Simulation summary

Crystal, Symmetry, System, Theory, Remark, Result, observed
TaW6Mo, "R-3m, rhombohedral", "[0001], [1-100] shear strain component = +6.75%", DFT (PBEsol), -, density of states within about 0.2 eV of the Fermi energy 0.417 states/eV per atom; strain energy 34.69 meV/atom; shearing stress 10.28 GPa, -
Bi3ScO6, P3m1, -, DFT (PBEsol), -, me* 0.62 mₑ, -
berlinite AlPO4, P3121, +2.4% shear strain between [1-100] and [11-20], optB88-vdW, -, me* 0.54 mₑ, -
PtNiCu2, "C2/m, monoclinic", (010) plane strained biaxially by -1.5%, EAM (force field), -, strain energy 4.822 meV/atom; half-trace of the in-plane stress tensor (compression negative) -4.474 GPa, -
CeNi2Si2, I4/mmm, on the lattice of CeNi2As2, WC, -, calculated energy band gap 0.0 eV, "unstrained CeNi2Si2 (I4/mmm): band gap 0 eV (a metal, no gap)"
B2NP, "R3m, rhombohedral", -, DFT (PBEsol), -, volume 9 Å³ per atom, -
Fe3PdN, "Pm-3m, cubic", -, PET-OMat-S (machine-learned potential), -, volume 12 Å³ per atom, -
cubic perovskite CsCdF3, -, (001) plane strained biaxially by +1%, SevenNet-0 (machine-learned potential), without LO-TO splitting, maximum zone-center phonon frequency (no LO-TO splitting) 338 cm-1, -
Pb2O3, "P21/c, monoclinic", -, DFT (PBE), -, orientationally averaged effective hole mass (harmonic average) 2.551 mₑ, -
Ga4NAs3, "R3m, rhombohedral", -, DFT (PBE), -, volume 21 Å³ per atom, -
ReSSe, "P-6m2, hexagonal", -, PBE+D3(BJ), -, ΔHf -0.2 eV/atom, -
SnGe8Si, "Cm, monoclinic", -, GFN1-xTB (tight binding), -, volume 25 Å³ per atom, -
GeSi5N8, "R-3m, rhombohedral", (0001) plane strained biaxially by +2.4%, GFN1-xTB (tight binding), -, strain energy 16.97 meV/atom; half-trace of the in-plane stress tensor (compression negative) 11.78 GPa, -
GaAlSb2, Cm, +3.38% shear strain between [100] and [010], PBE+D3(BJ), -, density of states within about 0.2 eV of the Fermi energy 0.397 states/eV per atom; avg. Fermi velocity vF 9.039 10⁵ m/s, -
SnZnS2, "Pm, monoclinic", -, DFT-LDA, -, volume 22 Å³ per atom, -
fluorite CdF2, Fm-3m, -1.5% uniaxial strain along [110], PET-OMat-S (machine-learned potential), -, volume 14 Å³ per atom, unstrained CdF2 (Fm-3m): volume 13.03 Å³/atom (diffraction)
Fe6GaSn, "P-6m2, hexagonal", "collinear AFM, moments changing sign from one (0001) plane to the next", DFT (PBE), -, density of states within about 0.2 eV of the Fermi energy 1.075 states/eV per atom; spin polarization near the Fermi level 1.31 %; maximum local spin moment 2.065 μ_B; total energy with respect to the ferromagnetically initialised solution 172.7 meV per Fe atom, -
Ti2N2ClBr, Pmm2, +1.5% biaxial strain in the (001) plane, PBE+D3(BJ), -, calculated smallest valence-to-conduction band gap at the same k-point 0.528 eV, -
MgCdNF, "P3m1, trigonal", P = 1.5 GPa, HSE06 hybrid DFT, -, calculated energy band gap 0.2 eV, -
MnBi2Se4, "C2/m, monoclinic", (001) plane strained biaxially by -1%, r2SCAN meta-GGA, -, total magnetic moment per atom 0.7 μB per atom, -
InGaAl6N8, "Pm, monoclinic", uniaxial strain ε = +2.4% along [010], PET-MAD-S 1.6 (machine-learned potential), -, volume 11 Å³ per atom, -
InVP2Br2, "P-6m2, hexagonal", -, PBE+D3(BJ), -, "crystal density 4.697 g/cc; avg. NN distance rNN 2.604 Å; lattice constant a 3.670 Å; c 11.75 Å; ⟨dNN⟩ (Br site, 3-fold coordination) 2.914 Å", -
InLiO, "P4/mmm, tetragonal", "+4.5% biaxial strain in (110), no Poisson relaxation", WC, -, calculated energy band gap 0.0 eV, -
Ru2B3, "P63/mmc, hexagonal", (0001) plane strained biaxially by +1%, r2SCAN meta-GGA, -, density of states within about 0.2 eV of the Fermi energy 0.194 states/eV per atom; strain energy 3.658 meV/atom; half-trace of the in-plane stress tensor (compression negative) 5.940 GPa, -
Pt, -, -, DFT-LDA, -, density of states within about 0.2 eV of the Fermi energy 1.710 states/eV per atom; avg. Fermi velocity vF 4.515 10⁵ m/s; polycrystalline shear modulus in the Voigt-Reuss-Hill approximation 72.55 GPa; Hill-averaged Young's modulus 202.0 GPa; elastic stiffness c11 388.3 GPa; elastic stiffness c12 274.4 GPa, "shear modulus 64 GPa (fcc), Young's modulus 171 GPa (298 K, commercially pure), C11 347 GPa (cubic, single crystal, 298 K), C12 251 GPa (fcc)"
3R-MoS2, -, P = 2 GPa, PBE0@PBE, -, calculated smallest valence-to-conduction band gap at the same k-point 2.988 eV, -
hcp Fe, P63/mmc, +2.25% biaxial strain in the (10-10) plane, DFT (PBE), doubtful, c 3.973 Å; crystal density 8.836 g/cc; avg. NN distance rNN 2.439 Å; shortest center-to-vertex distance in the Fe coordination polyhedron 2.439 Å; longest Fe bond length in the first coordination shell 2.514 Å; perpendicular strain ε⊥ along the (10-10) normal -1.272 %, "unstrained Fe (bcc, Im-3m): density 7.9 g/cm³ (298 K)"
Sn3SiO8, "Cmmm, orthorhombic", "under uniaxial strain of +3% in the [001] direction, other dimensions fixed", DFT (PBE), -, calculated smallest valence-to-conduction band gap at the same k-point 0.551 eV, -
Li2NbSe2, P-4m2, P-4m2 order with 100% unlike pairs, rev-vdW-DF2, -, calculated energy band gap 0.0 eV, -
Ru, -, -, PET-OMAD-S (machine-learned potential), -, volume 13 Å³ per atom, volume 13.57 Å³/atom (diffraction)
AgLiS, "Pnma, orthorhombic", -, PET-OMAD-S (machine-learned potential), -, volume 18 Å³ per atom, -
BeZn3S4, "P3m1, trigonal", (11-20) plane strained biaxially by +2%, r2SCAN meta-GGA, -, calculated smallest valence-to-conduction band gap at the same k-point 2.914 eV, -